(110)-oriented chalcopyrite silver gallium disulfide surface, t$_{film}$ = 6.1 Å
functional: HSE06@PBE
calculated VBM–CBM gap: 2.94 eV
measured: bulk AgGaS2 (chalcopyrite, I-42d): band gap 2.7 eV (298 K)

(11$\bar{2}$0)-oriented C$_{3}$GeSi$_{3}$Sn surface in R3m, t$_{film}$ = 6.7 Å
functional: GGA-PBEsol
calculated VBM–CBM gap: 0.25 eV

pyrite-type ZnSe2 in Pa-3, (110) surface, 6.7 Å film
functional: WC
calculated VBM–CBM gap: 0.67 eV

ScVC2 in R-3m, (11-20) surface, 4.6 Å film
functional: RPBE
calculated VBM–CBM gap: 0.00 eV

(101)-oriented CuAl2-type chromium diantimonide surface, t$_{film}$ = 4.2 Å
functional: GGA-PBEsol
calculated VBM–CBM gap: 0.00 eV
measured: bulk CrSb2 (marcasite, Pnnm): band gap 0.07 eV

GaIn$_{2}$Se$_{3}$, sheet
functional: HSE
calculated VBM–CBM gap: 2.60 eV

open-framework elemental silicon (Si24), (001)-oriented surface, 19.0-Å-thick slab passivated with hydrogen
functional: HSE
calculated VBM–CBM gap: 1.12 eV
measured: bulk Si (orthorhombic o-Si24 (CAS zeolite type), Cmcm): band gap 1.3 eV (quasidirect, approximate)

(110)-oriented AgCu$_{2}$TiW surface in I4mm, t$_{film}$ = 3.8 Å
functional: GGA-PBEsol
calculated VBM–CBM gap: 0.00 eV

aluminium antimonide (AlSb) in I$\bar{4}$m2, (100)-oriented surface, t$_{film}$ = 13.7 Å
functional: GGA-PBE
calculated VBM–CBM gap: 0.00 eV
measured: bulk AlSb (sphalerite, F-43m): band gap 1.6 eV (298 K)

red copper oxide (Cu$_{2}$O) in Pn$\bar{3}$m
functional: r2SCAN+rVV10
calculated VBM–CBM gap: 0.66 eV
measured: band gap 2.1 eV (direct)

BAlN2 in P3m1, (11-20) surface, 5.7 Å film
functional: PBE+D3(BJ)
calculated VBM–CBM gap: 2.30 eV

(010)-oriented As$_{3}$Nb$_{2}$P surface in Cm, t$_{film}$ = 10.0 Å
functional: HSE
calculated VBM–CBM gap: 0.00 eV